Calculated properties

Sn5S3Se7 (space group Cm), +2.4% biaxial strain in the (010) plane, other dimensions held / PET-OMat-S+D3(BJ) (machine-learned potential) / E_strain 7.116 meV/atom / avg. in-plane stress (+ = tension) 1.793 GPa
defect chalcopyrite ZnGa2Se4 (space group I-4), biaxially strained by +1% in the (001) plane / HSE06@PBE / computed energy gap 2.18 eV; vs experiment: unstrained ZnGa2Se4 (defect chalcopyrite, I-4): band gap 2.2 eV (298 K, approximate)
La2ScTiO6 (space group P4/mmm), 2 GPa / PET-OMat-S (machine-learned potential) / volume 12.8 Å3/atom
AlN / r²SCAN (remark: without LO-TO splitting) / highest optical phonon frequency at Γ 740 cm-1; vs experiment: AlN (F-43m): highest zone-centre phonon 646 cm⁻¹ (film, infrared spectroscopic ellipsometry)
Mn2FePtPd4 (space group Pmm2), on the lattice of Mn2FePtNi4 / GGA-PBE / density of states N(E) averaged over approximately E_F ± 0.2 eV 0.983 states/eV per atom / spin polarization P close to the Fermi level 38.03 % / largest local spin magnetic moment μ_spin 3.349 Bohr magnetons
anatase TiO2 (space group I41/amd), -0.5% biaxial strain in the (110) plane / GGA-PBEsol / computed minimum vertical band gap 2.398 eV; vs experiment: unstrained TiO2 (anatase, I41/amd): smallest direct gap 3.5 eV
In5P3As2 (space group I-4m2) / GGA-PBEsol / volume 27.0 Å3/atom
marcasite-type RuP2, uniaxial strain ε = +2% along [100] / GGA-PBEsol / volume 14.4 Å3/atom; vs experiment: unstrained RuP2 (Pnnm): volume 14.42 Å³/atom (diffraction)